BaAg2Si2 (I4/mmm), cell parameters taken from BaAg2Ge2
functional: PBEsol
mean nearest-neighbor separation: 2.742 Å
mean bond length between the Si site and its 5 nearest neighbours: 2.643 Å

BaMg2InGa (I4mm)
functional: r2SCAN
bulk resistivity × MFP, c direction: 14.55 10⁻¹⁶ Ω m²

Ta3Pb (Cmcm)
functional: HSE06
remark: without LO-TO splitting
highest Γ-point phonon frequency: 189 cm-1

NbSe (P6_3/mmc)
functional: RPA@r2SCAN
formation energy: -0.73 eV atom⁻¹

VCrB2 (Amm2)
functional: r2SCAN+rVV10
calculated electronic band gap: 0.00 eV

Ta2C (P-31m)
functional: SG4
softest optical mode frequency at q = 0 (negative if unstable): 116.3 cm-1

Sn2In2STe4 (P-3m1)
functional: LDA (VWN)
calculated electronic band gap: 0.00 eV

Ti2InAlC (P4/mmm), cell parameters taken from Sc2InAlC
functional: HSE06
DOS near EF (about ±0.2 eV): 0.663 states/eV per atom

Zr3S4Te2 (P3m1)
functional: LDA
atomic volume: 23.4 Å3/atom

Zr6ScGa2N3 (C2/m)
functional: r2SCAN+D3(BJ)-ATM
formation energy: -1.13 eV atom⁻¹

ordered In0.75Al0.25As0.75Sb0.25 (R3m)
functional: HSE06
formation energy: -0.33 eV atom⁻¹

AlNbO4 (I-4m2)
functional: r2SCAN
lattice parameter a: 3.806 Å
c-axis length: 9.460 Å
ρ_calc: 4.457 g cm⁻³
mean nearest-neighbor separation: 1.925 Å
average distance from Al to its 6 nearest neighbors: 1.928 Å

GeRu2O6 (P-31m)
functional: GAM
DOS near EF (about ±0.2 eV): 0.494 states/eV per atom
spin polarization near the Fermi level: 59.69 %
maximum local spin moment: 0.914 μB

Sc2In2YN5 (R3m)
functional: PBEsol
atomic volume: 12.3 Å3/atom

AuBO2 (Cc), on the lattice of AgBO2
functional: evGW0@r2SCAN
calculated minimum vertical band gap: 2.315 eV

ordered In0.75Ga0.25P0.75Sb0.25 (R3m)
functional: HSE06
average electron effective mass: 0.07 m_0

ordered Mg0.5Cd0.5PtIn (P-4m2)
functional: HSEsol
DOS near EF (about ±0.2 eV): 0.396 states/eV per atom

CdAl2Te2Se2 (C2)
functional: r2SCAN
formation energy: -0.77 eV atom⁻¹

w-BN (P6_3mc)
functional: optB88-vdW
calculated minimum vertical band gap: 8.358 eV
experiment: BN (hexagonal (h-BN), P63/mmc): smallest direct gap = 6.45 eV (film, doped, 300 K, photocurrent excitation spectroscopy)

B2NP (R3m), under biaxial strain of +3% in the (10-10) plane
functional: SevenNet-l3i5 (machine-learned potential)
atomic volume: 8.4 Å3/atom

δ-Al3Ni2 (P-3m1), -3% strain applied along the [11-20] axis
functional: PBEsol
remark: without LO-TO splitting
highest Γ-point phonon frequency: 397 cm-1

TiMo3CN3 (P3m1)
functional: PBEsol+DMFT
calculated electronic band gap: 0.00 eV

ZrZnAl2 (P4/mmm)
functional: PET-OMAD-S (machine-learned potential)
atomic volume: 16.5 Å3/atom

NiAu3 (C2/m)
functional: HSE06
atomic volume: 15.9 Å3/atom

LuAlTa2O8 (Cmmm)
functional: r2SCAN
remark: doubtful
average electron effective mass: 1.35 m_0

ordered RuGa0.5Al0.5 (Fm-3m), cell parameters taken from Co2GaAl
functional: PBEsol
remark: without LO-TO splitting
highest Γ-point phonon frequency: 423 cm-1

Ti2MoCu (Fm-3m)
functional: PBEsol
remark: without LO-TO splitting
highest Γ-point phonon frequency: 257 cm-1

CsTlO2 (R-3m), under biaxial strain of -2.25% in the (0001) plane
functional: PBEsol
total (electronic + ionic) dielectric constant: 15.8

ordered IrAsTe0.25Se0.75 (R3)
functional: r2SCAN
formation energy: -0.56 eV atom⁻¹

MnAlSn (I4mm)
functional: HSE06
B0: 143 GPa

SrHfNb2O8 (P-3m1)
functional: r2SCAN
remark: without LO-TO splitting
highest Γ-point phonon frequency: 956 cm-1

Rb3LaF6 (C2/m)
functional: PBEsol
remark: without LO-TO splitting
highest Γ-point phonon frequency: 428 cm-1